Computed values

CsClF4 (space group Immm) by HSE06 → calculated band gap 5.47 eV
Cs2In2IBr5 (space group I4) by HSE06 → calculated band gap 1.25 eV
CsFeF4 (space group P-62m) by r²SCAN → calculated band gap 2.32 eV
alpha-RbAlF4 (space group P4/mbm) by PBE → calculated band gap 6.92 eV
Ba2PmNbO6 (space group I4/m) by HSE06 (remark: 4f levels left out) → calculated band gap 4.65 eV
Ba2Pt10Ag2Hg5 (space group C2) by HSE06 → calculated band gap 0.00 eV
BaF2 (space group P-6) by HSE06 → calculated band gap 8.03 eV [experimental value: BaF2 (Fm-3m): band gap 10.6 eV (probably a direct gap, at 298 K, by two-photon absorption)]
NaAg2AlF6 (space group R-3) by DD-r²SCANH with spin-orbit coupling → calculated band gap 7.17 eV
LaF3 (space group I4/mmm) by HSE06 → calculated band gap 7.83 eV [experimental value: LaF3 (P-3c1): band gap 9.7 eV]
Hf8Pt3B6 (space group Cmmm) by r²SCAN → calculated band gap 0.00 eV
FeSc2CrN4 (space group Fmmm) by HSE06+D3 → calculated band gap 1.52 eV
Mg7Fe3O10 (space group P4/mmm) by r²SCAN+U → calculated band gap 2.88 eV
NaLiY2Te4 (space group Imma) by HSE06 → calculated band gap 1.73 eV
elpasolite Rb2NaCoF6 by r²SCAN+rVV10 → calculated band gap 2.52 eV
CaAlCH (space group P3m1) by HSE06 → calculated band gap 1.75 eV
Sr3Er2O6 (space group R-3c) by HSE06 (remark: 4f levels left out) → calculated band gap 5.14 eV